Simulation summary

Task: estimate the PET-OMAD-S+D3(BJ) (machine-learned potential) result for CdGaInO4 in R3m (sheared by +4.5% between the [1-100] and [11-20] axes).
Answer: ΔE vs. the undeformed cell 3.265 meV per atom and τ_shear 1.865 GPa

Q: What does B3LYP give for theophrastite (H2NiO2) (under 0.5 GPa)?
A: The maximum atom-resolved spin moment is 1.686 μB.
In the lab, H2NiO2 (beta, brucite type, P-3m1) at ambient pressure shows an ordered moment of 2 μB (powder, for Ni, neutron diffraction).

Task: estimate the CHGNet 0.3.0 (machine-learned potential) result for Ru2Th in Fd-3m (+2% biaxial strain parallel to (001), zero out-of-plane strain).
Answer: ΔE vs. the undeformed cell 8.792 meV per atom and mean biaxial stress (tension positive) 4.000 GPa

Task: estimate the DFT-r2SCAN result for PtCu in P3m1 (+2.25% biaxial strain in the (0001) plane).
Answer: cell parameter a 2.767 angstrom, c-axis lattice parameter 12.66 angstrom, crystallographic density D_x 15.34 g cm⁻³, mean NN distance 2.579 angstrom, minimum first-shell distance around Pt 2.619 angstrom and distance from Pt to its farthest first-shell neighbor 2.877 angstrom
In the lab, unstrained PtCu (hongshiite, R-3m) shows a density of 15.63 g/cm³.